Computed values

[r2SCAN] laihunite (Fe3Si2O8): formation energy = -2.19 eV per atom
[r2SCAN] Ca5Al5Bi in P-6m2: formation energy = -0.48 eV per atom
[optB86b-vdW] bismuth diselenide in C2/m: formation energy = -0.30 eV per atom
[r2SCAN] Tb2Fe3Al in R-3m (remark: 4f moments left out): largest atomic moment = 2.56 μB, magnetisation = 0.00 T, size of the spin polarisation at Fermi level = 0.00 %, lead of parallel spins over the best other order = -105 meV per magnetic atom
[r2SCAN+rVV10] ordered In0.875Al0.125P in F-43m, (110) face: surface energy = 0.87 J/m²
[HSE06] PrBi2O4Br in P4/mmm: volume = 18.3 Å³ per atom; vs experimental value: volume = 17.89 Å³/atom (diffraction)
[r2SCAN+rVV10] K2Cu2SnTe4 in Fmm2: bulk modulus = 28 GPa
[r2SCAN] Ca2Co3O8 in R-3m: calculated least direct gap = 0.51 eV